Computed values

When Sr$_{2}$HfTiO$_{6}$(100) (#87) (8.4 Å thin film) is calculated with DFT (PBE), the electron affinity is 3.0 eV.
When a two-dimensional (2D) nanosheet of CdCl2-type cobalt chloride (thickness of 2 layers) is calculated with HSE06 hybrid DFT (remark: doubtful: the differences between the cells may be largely numerical noise or rounding), the electron affinity is 4.0 eV.
We ran HSE06 hybrid DFT on SrMg$_{2}$N$_{2}$(11$\bar{2}$0) (#164) (3.6 Å thin film) and found that its electron affinity is 2.3 eV.
When a two-dimensional (2D) nanosheet of SnBiSbTe$_{4}$ (#160) (thickness of 2 layers) is calculated with r2SCAN+rVV10 (remark: doubtful), the electron affinity is 4.4 eV.
In experiments on CuGaSe2 (I-42d), the electron affinity is 4 eV. When chalcopyrite copper gallium diselenide(110) (7.9 Å thin film) is calculated with r2SCAN meta-GGA, the electron affinity is 3.9 eV.
When α-sodium disulfide(10$\bar{1}$0) (11.0 Å thin film) is calculated with DFT (PBEsol), the electron affinity is 3.5 eV.
When a two-dimensional (2D) nanosheet of boron arsenide is calculated with DFT (PBE), the electron affinity is 4.2 eV.
We ran DFT (PBEsol) on a (110) thin film of barium telluride (ca. 10 Å thick, outermost barium exchanged for strontium) and found that its electron affinity is 2.8 eV.
When the (10-10) surface of Mg2ZnO3 (P-3m1) (7.8 Å film) is calculated with DFT (PBEsol), the electron affinity is 4.0 eV.
We ran HSE06@PBE on Ag$_{2}$InGaSe$_{4}$(100) (#82) (9.0 Å thin film) and found that its electron affinity is 4.8 eV.
When Sb$_\text{S}$ in a sheet of WSSe (1 in every 12 substituted) is calculated with HSE06 hybrid DFT (remark: doubtful), the electron affinity is 5.0 eV.
We ran DFT (PBE) on HInO$_{2}$(100) (#31) (10.0 Å thin film) and found that its electron affinity is 5.0 eV.
Experiment gives BiSeI (Pnma) an electron affinity of 4.1 eV (film, UPS ionisation energy minus the measured optical gap). We ran HSEsol on the (010) surface of BiSeI (Pnma) (6.3 Å film) and found that its electron affinity is 4.0 eV.
When a 2D sheet of In₃TeSeS (Cm) (1-layer slab) is calculated with PBE+D3(BJ) (remark: doubtful), the electron affinity is 4.2 eV.
When a two-dimensional (2D) nanosheet of ZrHf$_{2}$S$_{6}$ is calculated with DFT (PBEsol), the electron affinity is 5.3 eV.
When BaHgO$_{2}$(11$\bar{2}$0) (#166) (4.2 Å thin film) is calculated with DFT (PBE), the electron affinity is 2.1 eV.
We ran revPBE+D3(BJ) on SnSiO$_{4}$(110) (#141) (7.0 Å thin film) and found that its electron affinity is 6.2 eV.
When YNbN$_{2}$S(11$\bar{2}$0) (#187) (3.6 Å thin film) is calculated with DFT (PBE), the electron affinity is 4.8 eV.
We ran DFT (PBE) on the (110) surface of AgPS3 (C2/m) (5.7 Å film) and found that its electron affinity is 4.1 eV.
When GeSc$_{2}$Te$_{4}$(100) (#119) (14.6 Å thin film) is calculated with DFT (PBEsol), the electron affinity is 4.4 eV.
We ran r2SCAN meta-GGA on iron(III) tantalate(001) (#14) (10.2 Å thin film) (remark: not the ground state) and found that its electron affinity is 5.4 eV.
When a two-dimensional (2D) nanosheet of MnP$_{2}$GeSe$_{6}$ is calculated with DFT (PBE), the electron affinity is 4.4 eV.
When a two-dimensional (2D) nanosheet of BiSbSe$_{3}$ is calculated with HSE06@PBE, the electron affinity is 4.8 eV.
When a two-dimensional (2D) nanosheet of Hf$_{2}$N$_{2}$ClBr (#160) (1L nanosheet) is calculated with r2SCAN+rVV10 (remark: doubtful), the electron affinity is 4.2 eV.
In experiments on Si3N4 (amorphous), the electron affinity is 2.1 eV. We ran PBEsol+D3(BJ) on β-silicon nitride(0001) (#176) (4.4 Å thin film) and found that its electron affinity is 4.7 eV.
When Sr-122(101) (#139) (3.8 Å thin film) is calculated with r2SCAN meta-GGA (remark: doubtful), the electron affinity is 4.3 eV.
In the lab, MoTe2 (P63/mmc) shows an electron affinity of 4.14 eV (film, 5.6 nm, UPS valence edge combined with the Tauc gap). We ran DFT-LDA on a two-dimensional (2D) nanosheet of 3R-molybdenum ditelluride (thickness of 2 layers) (remark: doubtful) and found that its electron affinity is 4.0 eV.
We ran DFT (PBE) on a two-dimensional (2D) nanosheet of Ga$_{2}$SeS (remark: doubtful) and found that its electron affinity is 3.9 eV.
We ran HSE06@PBE on a two-dimensional (2D) nanosheet of InGaSe$_{2}$ (#164) (1L nanosheet) (remark: doubtful) and found that its electron affinity is 4.1 eV.
When c-boron phosphide(110) (6.4 Å thin film) is calculated with r2SCAN+D3(BJ), the electron affinity is 5.1 eV.
In experiments on InSb (F-43m), the electron affinity is 4.59 eV (300 K). When the (11-20) surface of wurtzite InSb (P63mc) (4.7 Å film) is calculated with DFT (PBEsol), the electron affinity is 3.7 eV.
When K$_{2}$PtS$_{2}$(010) (#71) (13.7 Å thin film) is calculated with DFT-LDA, the electron affinity is 3.7 eV.